Computed values

Task: estimate the r2SCAN+U result for BaFe6As4O20 (Pm) (remark: the magnetic order is undecided).
Answer: net moment 0.3 μB/atom

Task: estimate the r²SCAN result for ScNb3Fe8 (R3m).
Answer: net moment 1.3 μB/atom

Task: estimate the r²SCAN result for Ti5Mn4 (P-3m1).
Answer: shear modulus 52 GPa and Young's modulus 128 GPa

Task: estimate the r2SCAN+DMFT at 600 K result for Ag3Cu4O8 (P-1) (double counting: following, bands: r2scan, kelvin: 600).
Answer: magnetic ions' share of the states at the poorer edge of the gap by DMFT, taken as 0 if there is no gap or a wide band sets it 0.00 %

Task: estimate the r²SCAN result for ZnPd2SiO5 (I-42d).
Answer: density 5.84 g/cm³, energy above competing phases 92 meV/atom and cohesive energy 4.72 eV/atom

Task: estimate the r²SCAN result for KOsBeH7 (P4122).
Answer: calculated band gap 4.7 eV

Q: What does r²SCAN give for MnCu4Sn(211) surface (F-43m)?
A: The surface energy is 1.4 J/m2.

Task: estimate the r2SCAN+rVV10 result for MgMn2Rh2P4 (P21/m).
Answer: volume 14 Å³/atom

Task: estimate the r2SCAN+rVV10 result for Ag4MnO3S (P-1) (remark: the magnetic order is undecided).
Answer: largest atomic moment 4.20 μB, magnetisation 0.02 T, size of the spin polarisation at Fermi level 14 % and lead of parallel spins over the best other order -9 meV per magnetic atom

Task: estimate the r²SCAN result for AgGeF3 (P213).
Answer: density 4.48 g/cm³, energy above competing phases 44 meV/atom and cohesive energy 3.78 eV/atom

Measurements on As2Te3 (C2/m) find a volume of 28.35 Å³/atom (300 K, diffraction).
Q: What does r2SCAN+rVV10 give for As2Te3 (R3c)?
A: The volume is 34 Å³/atom.

Task: estimate the r²SCAN result for LaCr3Sn (P21/m).
Answer: net moment 0.0 μB/atom

Task: estimate the r²SCAN result for Tl5Y3S12 (C2).
Answer: bulk modulus 36 GPa

Task: estimate the r²SCAN result for Mg7B (R-3m).
Answer: energy of formation 0.0 eV/atom

Task: estimate the r²SCAN result for BaTh2O2N2 (R-3m).
Answer: bulk modulus 136 GPa

Q: What does r²SCAN give for BaMnSc2S5 (Cmcm)?
A: The density is 3.74 g/cm³, the energy above competing phases is 35 meV/atom and the cohesive energy is 5.14 eV/atom.

Task: estimate the r2SCAN+rVV10 result for HfNiAs2 (Pnma).
Answer: density 9.44 g/cm³, energy above competing phases 91 meV/atom, cohesive energy 5.11 eV/atom and states at Fermi level 0.28 per eV per atom

As measured, LiCrO2 (R-3m) has an ordered moment of 2.68 μB (for Cr, give or take 0.13).
Q: What does r2SCAN+U give for LiCrO2 (C2/c)?
A: The largest atomic moment is 2.37 μB, the magnetisation is 0.00 T and the lead of parallel spins over the best other order is -52 meV per magnetic atom.

Task: estimate the r²SCAN result for Fe5Co2Al7 (Cmmm).
Answer: volume 12 Å³/atom

Task: estimate the r²SCAN result for Mo2SiO5 (P21/c).
Answer: net moment 0.0 μB/atom

Task: estimate the r²SCAN result for Y2VMnC3 (Cm).
Answer: density 5.41 g/cm³, cohesive energy 6.00 eV/atom and states at Fermi level 0.228 per eV per atom

Q: What does r2SCAN+U give for MnScThO5 (Pc)?
A: The energy of formation is -3.4 eV/atom.

Q: What does r2SCAN+U give for Zn2Ti2O5 (Cmc21)?
A: The density is 5.03 g/cm³, the energy above competing phases is 48 meV/atom and the states at Fermi level is 0.02 per eV per atom.

Task: estimate the r²SCAN result for Pt2CrTe2 (R3m).
Answer: energy of formation -0.1 eV/atom

Task: estimate the r²SCAN result for MnCo3Ga12 (Amm2).
Answer: volume 16 Å³/atom

Task: estimate the r2SCAN+rVV10 result for Pd5Te3 (C2221).
Answer: energy of formation -0.3 eV/atom

Q: What does r2SCAN+rVV10 give for OsSb2O7 (Pc)?
A: The density is 7.55 g/cm³, the cohesive energy is 4.74 eV/atom and the states at Fermi level is 0.119 per eV per atom.

Q: What does r²SCAN give for Pb2PoS (P-3m1)?
A: The volume is 32 Å³/atom.

Task: estimate the r²SCAN result for tetragonal Mn2B(312) surface.
Answer: work function 4.4 eV

Q: What does r²SCAN give for La2PtSe(010) surface (Cmcm)?
A: The work function is 2.6 eV.

Q: What does r²SCAN give for NaTlFeSc2S5 (P3m1)?
A: The net moment is 0.0 μB/atom.

Task: estimate the r2SCAN+rVV10 result for ScPdAs (Pnma).
Answer: volume 17 Å³/atom